Calculated properties

Experiment gives NbCr2 (Fd-3m) a volume of 14.13 Å³/atom (diffraction). We ran r2SCAN+rVV10 on C15 NbCr2 (space group Fd-3m) and found that its cell volume per atom is 13.7 Å³/atom.
When InAl4N2P3 (space group R3m, rhombohedral) is calculated with r2SCAN+rVV10, the cell volume per atom is 17.1 Å³/atom.